DFT results

Task: estimate the r2SCAN+rVV10 result for rhombohedral AcHICl (R3m).
Answer: formation energy -1.9 eV/atom

Task: estimate the r²SCAN result for a configurationally random alloy of GdTaₓNb₁₋ₓO₄ (x = 0.625) (C2/c).
Answer: formation energy -3.5 eV/atom

Task: estimate the r2SCAN+rVV10 result for a configurationally random alloy of InₓCa₁₋ₓTe (x = 0.733) (Fm3̄m).
Answer: formation energy -0.7 eV/atom

Task: estimate the r²SCAN result for orthorhombic Sc₅AsS₄ (Immm).
Answer: formation energy -2.0 eV/atom

Task: estimate the r2SCAN+rVV10 result for rhombohedral intermetallic BaSrPtGa (R3m).
Answer: formation energy -0.7 eV/atom

Task: estimate the r²SCAN result for a configurationally random alloy of (GdₓY₁₋ₓ)₂Ti₂O₇ (x = 0.25) (Fd3̄m).
Answer: formation energy -3.6 eV/atom

Q: What does r²SCAN give for a configurationally random alloy of (VₓNb₁₋ₓ)₂O₅ (x = 0.875) (C2/c)?
A: The formation energy is -2.5 eV/atom.

Q: What does r²SCAN give for K4SnO4 (P-1)?
A: The formation energy is -1.7 eV/atom.

Task: estimate the r2SCAN+rVV10 result for orthorhombic bismuth copper sulfide BiCuS₂ (Pnma).
Answer: formation energy -0.4 eV/atom
When it is measured, the formation enthalpy is -138.2 kJ/mol, or -0.3581 eV/atom (298 K, EMF).

Task: estimate the r2SCAN+U result for GdFeO3-type lanthanum titanium trioxide.
Answer: formation energy -3.6 eV/atom

Q: What does r²SCAN give for a configurationally random alloy of Cu₂CdSi₀.₈₇₅Ge₀.₁₂₅S₄ (Pmn2₁)?
A: The formation energy is -0.6 eV/atom.

Q: What does r2SCAN+rVV10 give for SnH2F4 (Cc)?
A: The formation energy is -2.0 eV/atom.

Q: What does r2SCAN+rVV10 give for Sc3OCl7 (P3m1)?
A: The formation energy is -2.7 eV/atom.

Q: What does r²SCAN give for a configurationally random alloy of (ScₓIn₁₋ₓ)₂Ge₂O₇ (x = 0.9) (C2/m)?
A: The formation energy is -2.7 eV/atom.

Task: estimate the r²SCAN result for alpha-titanium aluminum carbide 312.
Answer: formation energy -0.9 eV/atom

Q: What does r²SCAN give for monoclinic yttrium scandium oxide Y₇ScO₁₂ (C2/c)?
A: The formation energy is -3.9 eV/atom.

Task: estimate the r2SCAN+rVV10 result for AlSb2S4Br (C2/m).
Answer: formation energy -0.7 eV/atom

Q: What does r2SCAN+rVV10 give for a configurationally random alloy of BₓMn₁₋ₓN (x = 0.967) (P6₃/mmc) (remark: The cell didn't keep the structure that is given, since its atoms moved up to 1.1 Å from their sites, so its values are those of a distorted form)?
A: The formation energy is -1.3 eV/atom.

Task: estimate the r2SCAN+rVV10 result for triclinic PuRbH₂Br₈ (P1̄).
Answer: formation energy -1.1 eV/atom

Q: What does r2SCAN+rVV10 give for triclinic Re₃Se₄Cl (P1̄)?
A: The formation energy is -0.6 eV/atom.

Q: What does r²SCAN give for a configurationally random alloy of PdTe₁₋ₓBiₓ (x = 0.5) (P6₃/mmc)?
A: The formation energy is -0.3 eV/atom.

Task: estimate the r²SCAN result for a configurationally random alloy of ZnₓMg₁₋ₓTiO₃ (x = 0.75) (R3̄).
Answer: formation energy -2.8 eV/atom

Task: estimate the r2SCAN+rVV10 result for monoclinic ZrS₃ (zirconium trisulfide) (P2₁/m).
Answer: formation energy -1.4 eV/atom
Experimentally, it has a formation enthalpy of -619.8 kJ/mol (powder, assessed value from Chemical Thermodynamics of Zirconium).

Task: estimate the r²SCAN result for triclinic titanium vanadium oxide TiV₇O₁₂ (P1).
Answer: formation energy -2.7 eV/atom